DFT results

According to evGW0@r²SCAN, α-CF4 [C2/c] has a computed minimum direct energy gap of 15.24 eV.

At the PBEsol+DMFT level, PdInF6 [P-1] (+2.4% uniaxial strain along [100]) shows a largest screened d-shell local moment in the paramagnetic phase of 0.892 Bohr magnetons and a largest instantaneous d-shell moment m_inst of 1.151 Bohr magnetons.

According to GGA-PBEsol, NaBaCoH6 [F-43m] (+3.38% shear strain between [110] and [001]) has an E_strain of 0.582 meV per atom and a shear component of the stress tensor of 0.465 GPa.

According to r²SCAN, BaAuZn2Si [I4mm] has a bulk modulus B0 of 70 GPa.

At the r²SCAN level, SnSi8C [R3m] (-0.8% uniaxial strain along [11-20]) shows a V/N of 19.3 Å³ per atom.

At the HSE level, tetragonal tungsten trioxide [P4/ncc] (+1.5% uniaxial strain along [001], other dimensions held) shows a computed minimum direct energy gap of 2.160 eV and a median photon energy of the optical transitions of 5.962 eV. When unstrained WO3 (P21/c) is measured, the smallest direct gap is 3.5 eV (direct optical gap, photoelectrochemical).

According to HSE, ZrCo3B2 [P6/mmm] has an electronic DOS in a window of about ±0.2 eV centered on the Fermi energy of 0.344 states/eV per atom.

According to HSE, ErCu2As2 [P-3m1] has an electronic DOS in a window of about ±0.2 eV centered on the Fermi energy of 0.365 states/eV per atom, a spin polarisation near the Fermi level of 0.14 % and a largest atomic spin magnetic moment of 3.010 Bohr magnetons.

According to HSE, Rb2K2Mg2SnSi [Amm2] (on the lattice of Rb2K2Cd2SnSi) has a computed minimum direct energy gap of 0.812 eV.

According to DD-RSH-CAM, VS2H [R3m] has a computed minimum direct energy gap of 2.747 eV.

According to SevenNet-0 (machine-learned potential), NpF4 [I41/amd] (remark: doubtful: it relaxed to a cell whose proportions differ from the given one's by over 8%) has a modulus of rigidity (Hill average) of 12.40 GPa, an isotropic Young's modulus in the Voigt–Reuss–Hill (VRH) scheme of 33.18 GPa, an elastic stiffness coefficient c11 of 118.1 GPa, an elastic stiffness coefficient c12 of 38.33 GPa, an elastic stiffness coefficient c13 of 22.71 GPa and an elastic stiffness coefficient c33 of 21.19 GPa.

According to HSE, Mg4HgSe5 [R-3m] has a computed band gap of 0.96 eV.

According to HSE03, CoZnAl2 [Cmcm] has a magnetic moment per atom of 0.21 μB per atom.

At the DD-r²SCANH level, CsHg2AlTe4 [I222] shows a computed minimum direct energy gap of 2.413 eV.

According to HSE, La3CuZrS7 [P6_3] (+1.2% biaxial strain in the (10-10) plane) has a conduction-band effective mass of 0.70 mₑ.

At the PBEsol+SOC level, TaAu5 [P4/mmm] shows an electronic DOS in a window of about ±0.2 eV centered on the Fermi energy of 0.463 states/eV per atom.

According to r²SCAN, SrRhAg2F8 [I-4m2] (at 8 GPa) has an a of 5.357 angstrom, a c of 10.57 angstrom, a ρ of 6.111 g/cm3, a minimum first-shell distance around Sr of 2.407 angstrom, a largest Sr–ligand distance in the first coordination shell of 2.407 angstrom and a volume change of -7.107 %.

At the DFT-LDA level, LaNiO6Br [P312] (spins parallel) (remark: doubtful: this method may have relaxed the cell to another structure than the given one) shows a magnetic moment per atom of 0.00 μB per atom.

At the SCAN+rVV10 level, CsNaZnS2 [C2/c] (-3% uniaxial strain along [100]) shows a computed minimum direct energy gap of 2.970 eV.

According to r²SCAN, Sc4CdCu2Zn [R-3m] (+0.75% biaxial strain in the (0001) plane) has an electronic DOS in a window of about ±0.2 eV centered on the Fermi energy of 0.718 states/eV per atom, an E_strain of 1.198 meV per atom and an average in-plane stress (σxx + σyy)/2 (tensile > 0) of 1.336 GPa.

At the r²SCAN level, B8P6SbAs [Amm2] (-3.6% uniaxial strain along [001], other dimensions held) shows a hole effective mass mh* harmonically averaged over directions of 0.323 mₑ, an E_strain of 17.22 meV per atom and a uniaxial stress σ (positive in tension) of -12.16 GPa.

According to HSE, Pb2LaTaO6 [C2/m] has a computed band gap of 3.05 eV.

According to PBEsol+DMFT, Li3VSe4 [Imm2] has a largest screened d-shell local moment in the paramagnetic phase of 0.524 Bohr magnetons and a largest instantaneous d-shell moment m_inst of 1.801 Bohr magnetons.

According to SevenNet-0 (machine-learned potential), BaAl2SnO6 [P4/mmm] has a modulus of rigidity (Hill average) of 29.12 GPa, an isotropic Young's modulus in the Voigt–Reuss–Hill (VRH) scheme of 82.66 GPa, an elastic stiffness coefficient c11 of 187.1 GPa, an elastic stiffness coefficient c12 of 185.0 GPa, an elastic stiffness coefficient c13 of 128.7 GPa and an elastic stiffness coefficient c33 of 282.8 GPa.

According to HSEsol, Ti5Au [P4/mmm] has an electronic DOS in a window of about ±0.2 eV centered on the Fermi energy of 0.738 states/eV per atom.

According to PET-OMAD-S (machine-learned potential), Zr5Ru4In [P4/mmm] (+2.4% uniaxial strain along [100], other dimensions held) has an E_strain of 8.476 meV per atom and a uniaxial stress σ (positive in tension) of 6.182 GPa.

At the GGA-PBEsol level, PdPt5Ge3 [Amm2] shows a V/N of 15.2 Å³ per atom.

According to r²SCAN, CeCu2Si2 [I4/mmm] has an a of 4.066 angstrom, a c of 9.748 angstrom, a ρ of 6.663 g/cm3, an average nearest-neighbor distance ⟨dNN⟩ of 2.522 angstrom, a minimum first-shell distance around Cu of 2.391 angstrom and a largest Cu–ligand distance in the first coordination shell of 2.391 angstrom. In the lab, CeCu2Si2 (I4/mmm) shows a = 4.103, c = 9.926 Å (ThCr2Si2 type, polycrystal, cast sample, <200 ppm Fe, X-ray Guinier powder).

At the HSE06+D3(BJ) level, Hf3Te2 [I4/mmm] (-1.2% biaxial strain in the (001) plane) shows a computed band gap of 0.00 eV.

At the vdW-DF-cx level, BaSrRhH5 [Imm2] shows a V/N of 14.5 Å³ per atom.

According to GGA-PBEsol, CoCuO4 [I4_1md] (at 16 GPa) has a magnetic moment per atom of 0.26 μB per atom.

At the r²SCAN level, silver gallium telluride [P-4m2] shows an elastic stiffness coefficient c44 of 22.78 GPa, a Poisson's ratio (Hill) of 0.337, a polycrystalline longitudinal sound velocity of 3.436 km s⁻¹, a shear sound speed (polycrystalline) of 1.702 km s⁻¹ and a Debye temperature ΘD from the average sound velocity of 181.8 K. Measurements on AgGaTe2 (I-42d) find a longitudinal speed of sound of 2.99 km/s. Measurements on AgGaTe2 (chalcopyrite, I-42d) find a Debye temperature of 212 K.